Relaxed structures from a DFT study of La on Ge's site in GeO2 (P42/mnm)

They can include metastable forms and reference structures, such as a clean host or a free molecule. Learned potentials proposed many of the starting structures, and made any amorphous part.

A periodic cell (Ge31LaO64, charge -1), relaxed in HSE06 with forces of up to 0.13 eV/Å left:
96
Lattice="0 8.8233 -5.7402 8.8233 0 -5.7402 -8.8233 0 -5.7402" pbc="T T T"
O 0.899 7.926 -15.566
O -1.373 7.43 -14.335
Ge 0.024 8.802 -14.255
O 0.845 3.532 -12.925
O -0.861 5.247 -12.897
Ge -2.205 6.617 -12.908
Ge 2.219 6.597 -12.911
O 0.863 7.949 -12.857
O -3.561 7.962 -12.909
O 5.286 7.961 -12.92
O -1.309 2.98 -11.48
O 3.108 3.137 -11.48
Ge 0.012 4.396 -11.48
Ge 4.396 4.4 -11.48
O 1.366 5.736 -11.48
O 5.665 5.681 -11.48
O -3.073 5.761 -11.48
O -5.798 7.491 -11.48
O -1.357 7.456 -11.48
O 3.078 7.453 -11.48
Ge -4.43 8.816 -11.48
Ge 4.426 8.801 -11.48
O -3.585 3.567 -10.069
O -0.861 5.247 -10.063
Ge -2.205 6.617 -10.052
O 0.862 7.949 -10.102
O -3.561 7.962 -10.05
Ge 2.272 2.236 -10.032
Ge -2.258 2.266 -9.973
O 0.845 3.532 -10.034
O 5.239 3.557 -10.037
O -5.287 5.282 -10.047
O 3.545 5.267 -10.03
Ge 6.562 6.519 -10.029
Ge 2.219 6.597 -10.048
Ge -6.656 6.652 -10.017
O 5.286 7.961 -10.039
O -0.958 1.035 -9.588
O 5.666 1.413 -8.651
O 7.379 3.183 -8.659
Ge 0.025 8.802 -8.704
O -3.158 1.413 -8.568
O 1.406 1.353 -8.581
O -5.751 3.077 -8.63
O 3.073 3.077 -8.59
O -1.444 3.183 -8.56
Ge -4.434 4.416 -8.608
Ge -0.001 4.406 -8.611
Ge 4.39 4.416 -8.612
O -7.454 5.716 -8.582
O -3.085 5.734 -8.634
O 1.37 5.716 -8.638
O 5.738 5.734 -8.586
O -5.721 7.449 -8.578
O -1.373 7.431 -8.625
O 3.102 7.449 -8.641
Ge -4.41 8.817 -8.607
Ge 4.414 8.817 -8.613
O 0.9 7.925 -7.393
O -5.254 0.848 -7.186
O 3.589 0.861 -7.153
Ge -6.552 2.236 -7.188
Ge -2.223 2.216 -7.162
Ge 2.207 2.202 -7.166
Ge 6.566 2.265 -7.246
O -3.584 3.557 -7.183
O 0.851 3.55 -7.169
O 5.239 3.567 -7.15
O -5.279 5.267 -7.189
O -0.85 5.25 -7.187
O 3.536 5.282 -7.173
Ge -2.261 6.519 -7.191
Ge 2.168 6.652 -7.202
O -0.856 0.855 -7.11
Ge -0.006 0.003 -5.74
La 8.533 0.226 -5.741
O 1.372 1.345 -5.74
O 5.873 1.286 -5.74
O -3.081 1.359 -5.739
O -7.255 1.452 -5.74
O -1.373 3.08 -5.74
O 3.054 3.073 -5.74
Ge 0.002 4.423 -5.74
Ge 4.37 4.452 -5.74
O 1.325 5.794 -5.739
O -1.472 7.199 -5.74
O -0.855 0.855 -4.369
O -5.254 0.848 -4.293
O 3.589 0.861 -4.327
Ge -2.222 2.216 -4.317
Ge 2.208 2.202 -4.314
O 0.851 3.55 -4.311
O -0.851 5.25 -4.292
O 1.407 1.353 -2.899
Ge -0.001 4.406 -2.868
O -0.956 1.037 -1.89

A periodic cell (Ge31LaO64, net moment 1 μB), relaxed in HSE06 with forces of up to 0.38 eV/Å left:
96
Lattice="0 8.8233 -5.7402 8.8233 0 -5.7402 -8.8233 0 -5.7402" pbc="T T T"
O 0.894 7.947 -15.578
O -1.364 7.482 -14.362
Ge 0.088 8.779 -14.208
O 0.839 3.536 -12.922
O -0.86 5.26 -12.906
Ge -2.199 6.632 -12.918
Ge 2.224 6.581 -12.905
O -3.559 7.966 -12.915
O 5.288 7.957 -12.92
O 0.878 7.933 -12.826
O -1.338 2.995 -11.487
Ge 0.011 4.403 -11.484
O 1.365 5.734 -11.472
O -3.076 5.767 -11.488
O 3.08 7.443 -11.478
O -5.801 7.489 -11.474
O -1.352 7.453 -11.478
Ge -4.437 8.807 -11.479
Ge -0.003 8.822 -11.453
Ge 4.408 8.779 -11.482
La -0.362 0.259 -11.405
O -3.61 3.598 -10.072
O -0.871 5.223 -10.054
Ge -2.211 6.616 -10.056
O 0.866 7.949 -10.081
Ge 2.28 2.226 -10.036
Ge -2.372 2.306 -10.038
O 0.865 3.543 -10.038
O 5.25 3.557 -10.039
O -5.302 5.288 -10.049
O 3.547 5.264 -10.033
Ge 6.565 6.507 -10.044
Ge -6.659 6.648 -10.016
Ge 2.225 6.6 -10.049
O -3.564 7.959 -10.05
O 5.291 7.957 -10.05
O -0.848 1.27 -9.53
O 5.672 1.411 -8.651
O 7.39 3.17 -8.661
Ge 0.022 8.8 -8.683
O 1.427 1.335 -8.564
O -3.133 1.389 -8.602
O -5.755 3.074 -8.627
O -1.379 3.074 -8.595
O 3.076 3.073 -8.594
Ge -4.461 4.428 -8.605
Ge 0.062 4.433 -8.622
Ge 4.389 4.421 -8.616
O -7.462 5.725 -8.583
O -3.097 5.727 -8.642
O 5.748 5.745 -8.59
O 1.366 5.75 -8.628
O -5.73 7.447 -8.573
O -1.369 7.418 -8.626
O 3.084 7.462 -8.633
Ge -4.409 8.812 -8.606
Ge 4.403 8.806 -8.617
Ge 6.56 2.28 -7.261
O 0.867 7.957 -7.33
O -5.25 0.848 -7.188
Ge -6.565 2.224 -7.184
Ge 2.225 2.203 -7.159
O -3.556 3.548 -7.209
O 0.862 3.549 -7.178
O 5.231 3.575 -7.154
O -0.878 5.195 -7.217
O -5.28 5.253 -7.181
O 3.525 5.296 -7.186
Ge -2.264 6.512 -7.206
Ge 2.153 6.676 -7.186
O -0.85 0.831 -7.112
O 3.596 0.858 -7.149
Ge -2.244 2.17 -7.149
O -1.371 3.054 -5.754
Ge 4.348 4.483 -5.758
O -3.154 5.677 -5.75
O -1.45 7.178 -5.76
O -3.086 1.344 -5.736
O 1.371 1.345 -5.737
O 5.864 1.281 -5.742
O -7.286 1.447 -5.735
O -5.704 3.116 -5.746
O 3.058 3.077 -5.736
Ge -4.417 4.385 -5.74
Ge -0.002 4.409 -5.747
O 1.311 5.797 -5.741
O -0.859 0.851 -4.352
O -5.255 0.842 -4.294
O 3.591 0.859 -4.328
Ge -2.218 2.211 -4.319
Ge 2.201 2.202 -4.311
O 0.848 3.55 -4.313
O -0.857 5.24 -4.299
O 1.399 1.353 -2.893
Ge -0.001 4.406 -2.871
O -0.959 1.019 -1.851

A periodic cell (Ge31LaO64, charge +1), relaxed in HSE06 with forces of up to 0.16 eV/Å left:
96
Lattice="0 8.8233 -5.7402 8.8233 0 -5.7402 -8.8233 0 -5.7402" pbc="T T T"
O 0.86 7.96 -15.645
O 1.356 5.749 -14.33
O -1.354 7.452 -14.339
O 3.066 7.463 -14.326
Ge 0.075 8.763 -14.222
O 0.861 3.538 -12.917
O -0.862 5.234 -12.899
Ge -2.199 6.619 -12.905
Ge 2.233 6.579 -12.9
O 5.286 7.948 -12.911
O -3.559 7.956 -12.907
O 0.882 7.928 -12.841
O -1.337 2.987 -11.474
Ge 0.02 4.402 -11.474
Ge -4.482 4.49 -11.475
O 1.371 5.728 -11.472
O -3.073 5.763 -11.474
O 3.083 7.439 -11.473
O -5.803 7.491 -11.473
O -1.346 7.452 -11.473
Ge -4.427 8.805 -11.473
Ge 0 8.818 -11.472
Ge 4.407 8.769 -11.473
O -3.608 3.596 -10.065
O 0.881 7.929 -10.101
Ge 2.282 2.224 -10.029
Ge -2.347 2.318 -10.007
O 0.865 3.539 -10.029
O 5.268 3.544 -10.01
O -0.863 5.23 -10.047
O -5.299 5.292 -10.033
O 3.554 5.26 -10.029
Ge 6.57 6.515 -10.023
Ge -6.653 6.643 -10.03
Ge -2.201 6.618 -10.044
Ge 2.234 6.582 -10.046
O 5.287 7.948 -10.037
O -3.56 7.955 -10.04
O -0.865 1.107 -9.621
Ge 0.071 8.765 -8.719
O 1.414 1.331 -8.572
O -3.106 1.376 -8.596
O 5.716 1.376 -8.613
O -5.746 3.07 -8.621
O -1.372 3.072 -8.592
O 3.078 3.07 -8.586
O 7.441 3.085 -8.619
Ge -8.791 4.412 -8.597
Ge -4.446 4.426 -8.595
Ge 0.04 4.415 -8.611
Ge 4.38 4.426 -8.612
O -3.083 5.737 -8.627
O 5.743 5.738 -8.58
O 1.356 5.752 -8.615
O -1.355 7.446 -8.61
O 3.067 7.464 -8.62
Ge -4.412 8.802 -8.599
Ge 4.411 8.802 -8.608
O 0.857 7.957 -7.298
O -5.236 0.851 -7.182
Ge -6.544 2.224 -7.178
Ge -2.226 2.183 -7.151
Ge 2.216 2.195 -7.157
Ge 6.487 2.318 -7.208
O -3.553 3.542 -7.199
O 0.862 3.547 -7.167
O -0.878 5.199 -7.197
O -5.269 5.258 -7.177
O 3.525 5.292 -7.176
Ge -2.257 6.518 -7.186
Ge 2.171 6.646 -7.174
O -0.845 0.834 -7.129
O 3.602 0.857 -7.145
O 5.216 3.594 -7.142
La 8.445 0.31 -5.729
O -3.069 1.334 -5.732
O 1.373 1.336 -5.733
O 5.871 1.289 -5.734
O -7.278 1.444 -5.733
O -1.361 3.039 -5.735
O -5.69 3.115 -5.734
O 3.06 3.073 -5.733
Ge -4.4 4.381 -5.733
Ge 0 4.394 -5.733
O -3.137 5.676 -5.734
O 1.307 5.789 -5.733
O -1.436 7.203 -5.734
O -0.844 0.835 -4.335
O -5.237 0.85 -4.285
O 3.602 0.857 -4.322
Ge -2.222 2.188 -4.314
Ge 2.214 2.196 -4.309
O 0.86 3.546 -4.3
O -0.874 5.204 -4.275
O 1.413 1.331 -2.893
O -0.875 1.084 -1.839

A periodic cell (Ge31LaO64, charge +1), relaxed in HSE06 with forces of up to 0.26 eV/Å left:
96
Lattice="0 8.8233 -5.7402 8.8233 0 -5.7402 -8.8233 0 -5.7402" pbc="T T T"
O 0.863 7.971 -15.618
O -1.36 7.463 -14.351
O 1.369 5.749 -14.325
O 3.082 7.451 -14.316
Ge 0.078 8.782 -14.222
O 0.868 3.54 -12.912
O -0.865 5.225 -12.91
Ge -2.201 6.623 -12.905
Ge 2.235 6.58 -12.899
O 5.295 7.95 -12.907
O -3.559 7.956 -12.907
O 0.885 7.931 -12.842
O -1.362 2.991 -11.474
Ge 0.013 4.398 -11.473
Ge -4.488 4.504 -11.473
O 1.368 5.728 -11.473
O -3.073 5.765 -11.473
O -1.341 7.44 -11.473
O 3.087 7.429 -11.474
O -5.81 7.489 -11.473
Ge -4.443 8.791 -11.473
Ge 0.007 8.812 -11.473
Ge 4.399 8.756 -11.474
O -3.606 3.6 -10.061
O 0.886 7.93 -10.105
Ge 2.281 2.218 -10.03
Ge -2.372 2.297 -10.016
O 0.867 3.539 -10.034
O 5.291 3.547 -10.003
O -0.865 5.224 -10.037
O 3.557 5.249 -10.036
O -5.307 5.299 -10.033
Ge 6.569 6.504 -10.02
Ge -2.201 6.623 -10.042
Ge 2.237 6.58 -10.048
Ge -6.668 6.666 -10.024
O 5.295 7.949 -10.04
O -3.559 7.957 -10.039
O -0.858 1.246 -9.555
Ge 0.08 8.78 -8.725
O 1.423 1.338 -8.565
O -3.136 1.385 -8.59
O 5.687 1.387 -8.616
O -1.354 3.048 -8.586
O -5.742 3.068 -8.619
O 3.081 3.069 -8.588
Ge -8.75 4.431 -8.594
Ge -4.452 4.43 -8.596
Ge 0.075 4.434 -8.613
Ge 4.372 4.431 -8.611
O -3.08 5.735 -8.632
O 1.37 5.75 -8.622
O 5.743 5.735 -8.575
O -1.359 7.462 -8.597
O 3.083 7.452 -8.631
Ge -4.419 8.795 -8.597
Ge 4.405 8.795 -8.61
O 0.864 7.971 -7.328
O -5.249 0.836 -7.182
Ge -6.543 2.218 -7.177
Ge 2.225 2.196 -7.154
Ge 6.452 2.3 -7.19
O -3.532 3.546 -7.204
O 0.866 3.546 -7.168
O -5.266 5.249 -7.171
O -0.881 5.181 -7.204
O 3.516 5.299 -7.174
Ge -2.254 6.504 -7.187
Ge 2.157 6.666 -7.182
O -0.855 0.824 -7.115
O 3.603 0.852 -7.141
Ge -2.241 2.154 -7.139
O 5.217 3.601 -7.145
La 8.45 0.277 -5.733
O -3.092 1.321 -5.733
O 1.374 1.342 -5.733
O 5.866 1.265 -5.734
O -7.294 1.444 -5.733
O -1.365 3.024 -5.733
O -5.678 3.098 -5.733
O 3.068 3.077 -5.733
Ge -4.392 4.37 -5.734
Ge -0.002 4.389 -5.733
O -3.135 5.67 -5.734
O 1.296 5.801 -5.733
O -1.433 7.177 -5.734
O -0.854 0.823 -4.352
O -5.249 0.837 -4.285
O 3.603 0.852 -4.326
Ge -2.24 2.154 -4.326
Ge 2.224 2.196 -4.313
O 0.865 3.546 -4.298
O -0.881 5.182 -4.263
O 1.423 1.338 -2.902
O -1.353 3.046 -2.878
O -0.858 1.242 -1.912

A periodic cell (Ge31LaO64, charge +1), relaxed in DD-RSH-CAM with forces of up to 0.50 eV/Å left:
96
Lattice="0 8.8233 -5.7402 8.8233 0 -5.7402 -8.8233 0 -5.7402" pbc="T T T"
O 0.854 7.963 -15.664
Ge 0.014 4.406 -14.335
O 1.351 5.757 -14.329
O -1.346 7.425 -14.33
O 3.057 7.465 -14.329
Ge 4.411 8.802 -14.335
Ge 0.095 8.726 -14.216
O 0.861 3.54 -12.912
O -0.86 5.227 -12.892
Ge -2.203 6.616 -12.902
Ge 2.237 6.576 -12.903
O -3.555 7.965 -12.912
O 5.275 7.954 -12.915
O 0.889 7.926 -12.831
O -1.333 2.97 -11.476
Ge 0.038 4.412 -11.474
Ge -4.503 4.497 -11.474
O 1.382 5.73 -11.472
O -3.084 5.771 -11.475
O -1.349 7.45 -11.474
O 3.083 7.432 -11.473
O -5.796 7.49 -11.473
Ge -4.411 8.812 -11.473
Ge 4.4 8.771 -11.473
O -3.622 3.614 -10.066
O -0.862 5.22 -10.058
O 0.888 7.929 -10.111
Ge 2.3 2.236 -10.023
Ge -2.365 2.354 -10.002
O 0.862 3.539 -10.031
O 5.268 3.55 -10.012
O -5.302 5.295 -10.029
O 3.559 5.259 -10.029
Ge 6.584 6.522 -10.032
Ge -6.651 6.643 -10.031
Ge -2.206 6.611 -10.049
Ge 2.238 6.579 -10.043
O -3.556 7.965 -10.036
O 5.275 7.954 -10.035
O -0.89 0.963 -9.66
Ge 0.084 8.725 -8.726
O 1.412 1.333 -8.579
O -3.082 1.376 -8.609
O 5.737 1.382 -8.602
O -5.747 3.071 -8.623
O -1.39 3.075 -8.606
O 3.08 3.073 -8.582
O 7.438 3.076 -8.6
Ge -4.445 4.437 -8.591
Ge 0.019 4.408 -8.612
Ge 4.382 4.438 -8.615
O -3.079 5.741 -8.623
O 5.749 5.743 -8.586
O 1.35 5.759 -8.617
O -1.345 7.41 -8.626
O 3.058 7.466 -8.617
Ge 4.411 8.803 -8.611
O 0.854 7.963 -7.282
O -5.22 0.858 -7.183
Ge -6.527 2.235 -7.178
Ge -2.211 2.2 -7.159
Ge 2.207 2.198 -7.158
Ge 6.465 2.352 -7.207
O -3.558 3.548 -7.197
O 0.852 3.55 -7.172
O -0.865 5.211 -7.187
O -5.266 5.258 -7.177
O 3.523 5.295 -7.178
Ge -2.241 6.521 -7.182
Ge 2.173 6.645 -7.174
O -0.832 0.824 -7.145
O 3.597 0.856 -7.146
O 5.204 3.613 -7.14
Ge -0.008 0.001 -5.731
La 8.456 0.352 -5.739
O -3.049 1.345 -5.734
O 1.367 1.343 -5.731
O 5.852 1.325 -5.73
O -7.25 1.459 -5.728
O -1.352 3.04 -5.734
O -5.683 3.122 -5.732
O 3.046 3.075 -5.732
Ge -4.389 4.383 -5.733
Ge 0.002 4.402 -5.734
O -3.128 5.678 -5.735
O 1.327 5.788 -5.734
O -1.463 7.247 -5.739
O -0.834 0.826 -4.321
O -5.218 0.858 -4.282
O 3.592 0.854 -4.318
Ge -2.208 2.203 -4.309
Ge 2.202 2.197 -4.303
O 0.851 3.551 -4.295
O -0.865 5.215 -4.283
O 1.398 1.338 -2.878
O -0.952 0.904 -1.805

A periodic cell (Ge31LaO64, charge +1), relaxed in DD-RSH-CAM with forces of up to 0.17 eV/Å left:
96
Lattice="0 8.8233 -5.7402 8.8233 0 -5.7402 -8.8233 0 -5.7402" pbc="T T T"
O 0.864 7.96 -15.578
O 3.066 7.434 -14.318
O -1.37 7.476 -14.35
Ge 0.076 8.792 -14.205
O 0.859 3.542 -12.907
O -0.851 5.246 -12.898
Ge -2.198 6.63 -12.91
Ge 2.227 6.567 -12.898
O 5.27 7.933 -12.916
O -3.566 7.962 -12.899
O 0.881 7.933 -12.838
La -0.297 0.288 -11.469
O -1.321 2.976 -11.482
Ge 0.036 4.411 -11.476
Ge -4.492 4.486 -11.473
O 1.382 5.733 -11.468
O -3.073 5.755 -11.482
O -1.351 7.438 -11.472
O 3.085 7.434 -11.481
O -5.819 7.505 -11.463
Ge -4.422 8.806 -11.462
Ge 0.011 8.806 -11.473
Ge 4.405 8.779 -11.472
O -3.6 3.599 -10.059
Ge -2.21 6.588 -10.058
Ge 2.253 6.59 -10.051
O 0.889 7.933 -10.111
Ge 2.31 2.245 -10.011
Ge -2.389 2.275 -10.016
O 0.885 3.548 -10.031
O 5.273 3.535 -10.001
O -0.857 5.198 -10.049
O -5.304 5.285 -10.035
O 3.572 5.258 -10.033
Ge 6.579 6.524 -10.038
Ge -6.676 6.646 -10.018
O -3.569 7.942 -10.036
O 5.276 7.959 -10.041
O -0.879 1.254 -9.541
Ge 0.035 8.736 -8.743
O 1.434 1.348 -8.56
O -3.141 1.379 -8.581
O -1.361 3.03 -8.593
O -5.755 3.058 -8.621
O 3.092 3.082 -8.575
O 7.437 3.132 -8.624
Ge -8.808 4.416 -8.603
Ge -4.451 4.425 -8.598
Ge 0.089 4.44 -8.617
Ge 4.391 4.446 -8.61
O -7.46 5.732 -8.582
O -3.087 5.725 -8.632
O 5.758 5.749 -8.586
O 1.385 5.754 -8.629
O -1.352 7.383 -8.646
O 3.086 7.453 -8.626
Ge -4.439 8.737 -8.59
Ge 4.4 8.8 -8.604
O 0.861 7.953 -7.366
O -5.245 0.844 -7.171
O 3.619 0.852 -7.157
Ge -6.531 2.238 -7.17
Ge 6.534 2.383 -7.194
O -3.539 3.542 -7.206
O 0.877 3.563 -7.17
O -5.264 5.244 -7.175
O -0.865 5.191 -7.214
O 3.531 5.298 -7.171
Ge -2.251 6.506 -7.196
Ge 2.173 6.669 -7.186
O -0.846 0.822 -7.108
Ge -2.245 2.152 -7.139
Ge 2.23 2.204 -7.149
O 5.214 3.595 -7.147
O -1.352 3.048 -5.753
O -1.47 7.23 -5.757
O -3.058 1.343 -5.71
O 1.379 1.345 -5.735
O 5.839 1.313 -5.729
O -7.239 1.466 -5.712
O -5.668 3.115 -5.73
O 3.062 3.067 -5.724
Ge -4.384 4.378 -5.734
Ge 0.009 4.413 -5.744
O -3.122 5.662 -5.738
O 1.311 5.813 -5.742
O -0.826 0.835 -4.356
O 3.571 0.844 -4.309
O -5.2 0.858 -4.255
Ge -2.164 2.235 -4.322
Ge 2.187 2.192 -4.297
O 0.854 3.559 -4.307
O -0.851 5.236 -4.295
O -3.032 1.352 -2.87
O 1.341 1.363 -2.857
O -1.25 0.871 -1.923

A periodic cell (Ge31LaO64, net moment 1 μB), relaxed in DD-RSH-CAM with forces of up to 0.32 eV/Å left:
96
Lattice="0 8.8233 -5.7402 8.8233 0 -5.7402 -8.8233 0 -5.7402" pbc="T T T"
O 0.899 7.916 -15.57
O -1.35 7.418 -14.327
Ge 4.408 8.819 -14.348
Ge 0.107 8.709 -14.192
O 0.85 3.545 -12.92
O -0.864 5.233 -12.894
Ge -2.208 6.616 -12.908
Ge 2.241 6.575 -12.898
O -3.565 7.973 -12.919
O 5.271 7.969 -12.922
O 0.892 7.925 -12.804
O -1.315 2.961 -11.472
Ge 0.025 4.406 -11.48
O 1.374 5.736 -11.468
O -3.084 5.772 -11.485
O 3.08 7.442 -11.469
O -5.811 7.498 -11.482
O -1.361 7.451 -11.481
Ge -4.428 8.817 -11.486
Ge 4.409 8.79 -11.479
La -0.284 0.276 -11.438
O -3.626 3.622 -10.078
O -0.87 5.226 -10.065
O -5.299 5.292 -10.051
Ge -2.216 6.62 -10.057
O -3.572 7.969 -10.055
O 0.856 7.962 -10.082
Ge 2.299 2.25 -10.034
Ge -2.373 2.361 -10.032
O 0.856 3.54 -10.036
O 5.254 3.568 -10.035
O 3.552 5.266 -10.026
Ge 6.57 6.523 -10.036
Ge -6.643 6.636 -10.016
Ge 2.22 6.597 -10.041
O 5.275 7.963 -10.035
O -0.995 0.995 -9.528
O 5.661 1.422 -8.658
O 7.402 3.146 -8.655
Ge 0.003 8.809 -8.696
O 1.399 1.343 -8.587
O -3.121 1.411 -8.609
O -5.749 3.088 -8.636
O -1.415 3.105 -8.61
O 3.074 3.073 -8.589
Ge -4.453 4.448 -8.603
Ge 0.008 4.414 -8.62
Ge 4.394 4.426 -8.613
Ge 8.821 4.407 -8.607
O -7.455 5.727 -8.575
O -3.095 5.744 -8.635
O 1.354 5.745 -8.629
O 5.745 5.745 -8.59
O -5.734 7.447 -8.576
O -1.378 7.415 -8.636
O 3.071 7.462 -8.628
Ge 4.402 8.81 -8.619
O 0.858 7.958 -7.351
Ge 6.551 2.261 -7.259
O -5.24 0.861 -7.196
O 3.581 0.856 -7.153
Ge -2.234 2.224 -7.172
Ge 2.201 2.201 -7.167
Ge -6.539 2.253 -7.198
O -3.571 3.567 -7.204
O 0.845 3.558 -7.179
O 5.238 3.581 -7.152
O -0.868 5.231 -7.197
O -5.271 5.264 -7.179
O 3.528 5.289 -7.187
Ge -2.256 6.538 -7.197
Ge 2.148 6.669 -7.193
O -0.834 0.826 -7.141
O -3.073 1.363 -5.755
O -1.37 3.064 -5.755
Ge 4.337 4.479 -5.763
Ge -0.014 0.006 -5.715
O 5.849 1.311 -5.73
O 1.363 1.355 -5.74
O -7.244 1.48 -5.743
O -5.691 3.136 -5.745
O 3.045 3.076 -5.744
Ge -4.405 4.402 -5.735
Ge -0.002 4.421 -5.746
O -3.14 5.688 -5.745
O 1.319 5.804 -5.742
O -1.485 7.246 -5.743
O -0.863 0.856 -4.362
O -5.252 0.849 -4.299
O 3.584 0.861 -4.324
Ge -2.228 2.22 -4.325
Ge 2.194 2.208 -4.316
O 0.847 3.566 -4.315
O -0.857 5.244 -4.299
O 1.393 1.375 -2.891
O -1.002 0.968 -1.847

A periodic cell (Ge31LaO64, charge -1), relaxed in DD-RSH-CAM with forces of up to 0.18 eV/Å left:
96
Lattice="0 8.8233 -5.7402 8.8233 0 -5.7402 -8.8233 0 -5.7402" pbc="T T T"
O 0.906 7.92 -15.536
O -1.382 7.424 -14.328
Ge 0.018 8.807 -14.244
O 0.849 3.546 -12.927
O -0.86 5.241 -12.898
Ge -2.208 6.617 -12.906
Ge 2.223 6.594 -12.908
O -3.572 7.964 -12.907
O 0.86 7.955 -12.855
O 5.271 7.96 -12.924
O -1.307 2.975 -11.48
O 3.119 3.137 -11.48
Ge 0.011 4.394 -11.48
Ge 4.401 4.402 -11.48
O 1.365 5.74 -11.48
O 5.669 5.679 -11.48
O -3.071 5.761 -11.48
O -5.812 7.496 -11.48
O -1.364 7.452 -11.48
O 3.075 7.451 -11.48
Ge -4.433 8.818 -11.48
Ge 4.427 8.801 -11.48
O -3.58 3.567 -10.067
O -0.86 5.241 -10.062
Ge -2.208 6.617 -10.054
Ge 2.223 6.593 -10.052
O -3.572 7.964 -10.052
O 0.86 7.955 -10.105
Ge 2.276 2.248 -10.028
Ge -2.252 2.255 -9.977
O 0.849 3.546 -10.033
O 5.242 3.562 -10.032
O -5.28 5.273 -10.049
O 3.549 5.263 -10.028
Ge 6.555 6.523 -10.026
Ge -6.65 6.646 -10.012
O 5.271 7.96 -10.035
O -0.965 1.008 -9.599
O 5.673 1.412 -8.653
O 7.391 3.161 -8.657
Ge 0.018 8.807 -8.717
O -3.15 1.412 -8.567
O 1.403 1.369 -8.579
O -5.748 3.077 -8.632
O 3.075 3.077 -8.588
O -1.432 3.162 -8.562
Ge -4.431 4.416 -8.611
Ge -0.002 4.408 -8.611
Ge 4.393 4.416 -8.609
O -7.449 5.719 -8.58
O -3.085 5.735 -8.633
O 1.375 5.719 -8.639
O 5.739 5.735 -8.586
O -5.723 7.443 -8.578
O -1.382 7.425 -8.631
O 3.1 7.443 -8.642
Ge -4.412 8.819 -8.607
Ge 4.412 8.819 -8.612
O 0.905 7.92 -7.424
O -5.254 0.849 -7.186
O 3.588 0.857 -7.154
Ge -6.547 2.249 -7.191
Ge -2.228 2.22 -7.161
Ge 2.206 2.205 -7.164
Ge 6.571 2.255 -7.242
O -3.582 3.562 -7.187
O 0.851 3.564 -7.166
O 5.244 3.567 -7.152
O -0.855 5.249 -7.187
O -5.274 5.263 -7.191
O 3.544 5.273 -7.17
Ge -2.268 6.523 -7.193
Ge 2.173 6.646 -7.207
O -0.855 0.853 -7.107
Ge -0.006 0.002 -5.74
La 8.573 0.201 -5.737
O 5.869 1.29 -5.74
O -3.08 1.364 -5.74
O 1.372 1.356 -5.74
O -7.252 1.484 -5.74
O -1.376 3.076 -5.74
O 3.056 3.069 -5.74
Ge -0.001 4.427 -5.74
Ge 4.378 4.444 -5.74
O 1.319 5.809 -5.74
O -1.502 7.214 -5.739
O -0.855 0.853 -4.373
O -5.254 0.85 -4.293
O 3.588 0.857 -4.325
Ge -2.228 2.22 -4.319
Ge 2.206 2.205 -4.316
O 0.851 3.564 -4.313
O -0.855 5.248 -4.292
O 1.403 1.369 -2.9
Ge -0.002 4.408 -2.868
O -0.965 1.008 -1.881

A periodic cell (Ge31LaO64, net moment 1 μB), relaxed in DD-RSH-CAM with forces of up to 0.31 eV/Å left:
96
Lattice="0 8.8233 -5.7402 8.8233 0 -5.7402 -8.8233 0 -5.7402" pbc="T T T"
O 0.9 7.946 -15.553
O -1.366 7.475 -14.357
Ge 0.095 8.773 -14.189
O 0.841 3.546 -12.924
O -0.858 5.257 -12.907
Ge -2.2 6.633 -12.917
Ge 2.231 6.576 -12.901
O -3.567 7.968 -12.915
O 5.275 7.957 -12.922
O 0.883 7.933 -12.816
O -1.34 2.993 -11.487
Ge 0.01 4.403 -11.484
O 1.368 5.737 -11.47
O -3.074 5.769 -11.488
O -1.358 7.449 -11.477
O 3.078 7.439 -11.475
O -5.812 7.494 -11.474
Ge -4.437 8.81 -11.48
Ge 4.408 8.778 -11.482
Ge -0.003 8.821 -11.45
O -3.611 3.602 -10.072
O -0.867 5.22 -10.054
O -5.296 5.284 -10.051
Ge -2.213 6.616 -10.057
O -3.573 7.962 -10.052
O 0.859 7.956 -10.078
Ge 2.285 2.237 -10.035
Ge -2.375 2.308 -10.042
O 0.865 3.55 -10.038
O 5.25 3.559 -10.035
O 3.551 5.26 -10.03
Ge 6.559 6.509 -10.045
Ge -6.652 6.643 -10.012
Ge 2.225 6.597 -10.047
O 5.278 7.955 -10.045
O -0.863 1.24 -9.537
O 5.679 1.411 -8.653
O 7.396 3.159 -8.663
Ge 0.016 8.807 -8.683
O 1.421 1.346 -8.564
O -3.137 1.393 -8.604
O -1.373 3.046 -8.603
O -5.754 3.076 -8.629
O 3.076 3.071 -8.592
Ge -4.46 4.429 -8.606
Ge 0.057 4.43 -8.622
Ge 4.391 4.419 -8.615
O -7.456 5.728 -8.581
O -3.095 5.729 -8.641
O 1.37 5.747 -8.628
O 5.752 5.748 -8.592
O -5.731 7.441 -8.573
O -1.38 7.414 -8.63
O 3.082 7.455 -8.632
Ge -4.409 8.814 -8.606
Ge 4.399 8.808 -8.617
Ge 6.569 2.271 -7.261
O 0.87 7.954 -7.347
O -5.252 0.848 -7.187
Ge -6.56 2.233 -7.189
Ge -2.245 2.175 -7.157
Ge 2.222 2.204 -7.158
O -3.559 3.553 -7.213
O 0.861 3.559 -7.175
O 5.234 3.575 -7.156
O -0.876 5.198 -7.215
O -5.275 5.25 -7.181
O 3.531 5.289 -7.185
Ge -2.268 6.515 -7.207
Ge 2.154 6.674 -7.189
O -0.842 0.823 -7.11
O 3.595 0.854 -7.15
O -1.373 3.051 -5.756
Ge 4.352 4.48 -5.76
O -3.152 5.672 -5.752
O -1.476 7.195 -5.758
La 8.494 0.233 -5.682
O -3.081 1.348 -5.74
O 5.867 1.284 -5.737
O 1.372 1.353 -5.735
O -7.282 1.47 -5.736
O -5.698 3.117 -5.747
O 3.057 3.075 -5.738
Ge -4.413 4.385 -5.739
Ge -0.004 4.412 -5.748
O 1.308 5.811 -5.739
O -0.856 0.848 -4.351
O -5.255 0.843 -4.294
O 3.589 0.854 -4.328
Ge -2.221 2.214 -4.321
Ge 2.2 2.206 -4.312
O 0.848 3.562 -4.316
O -0.858 5.241 -4.3
O 1.399 1.366 -2.895
Ge -0.002 4.408 -2.872
O -0.96 1.004 -1.837
